Calculated properties

Compound, Space group, Theory, Result, experimental value
RbCdP7, P-3, r2SCAN, calculated least direct gap 2.29 eV, -
CsTlSn2Te6, P1, HSE06, calculated least direct gap 1.51 eV, -
RbLi3BeO3, P21, HSE06, calculated least direct gap 6.14 eV, -
Tl2Pb2Te3, I-4, LDA, calculated least direct gap 0.49 eV, -
CsPbBiBr6, P-1, r²SCAN+rVV10, calculated least direct gap 3.10 eV, -
KLuMnSe3, Cmcm, HSE06, calculated least direct gap 3.06 eV, -
RbSn2Br5, I4/mcm, HSEsol, calculated least direct gap 3.21 eV; calculated band gap with spin-orbit coupling 2.89 eV; density 4.69 g/cm³; energy above competing phases -15 meV/atom, "optical gap = 3.2 eV (powder, optical spectroscopy)"
CrSeF, Cm, PBE, calculated least direct gap 0.40 eV, -
Ba6Fe2O9, Cmmm, r²SCAN+U, calculated least direct gap 2.12 eV, -
Li2CN2, I4/mmm, HSE06, calculated least direct gap 4.89 eV, -
RbClO4, Cmcm, HSE06, calculated least direct gap 7.76 eV, -
IrSi3As3, Cm, HSE06, calculated least direct gap 2.06 eV, "smallest direct gap = 1.55 eV (powder, diffuse reflectance)"
In2SiS4, I-4, HSE06, calculated least direct gap 2.55 eV, -
Ni2Pt3O8, R-3m, r2SCAN, calculated least direct gap 2.26 eV, -
Cs5K4As3, P-3m1, HSE06, calculated least direct gap 1.77 eV, -
Na9W2N7, R3, HSE06, calculated least direct gap 1.94 eV, -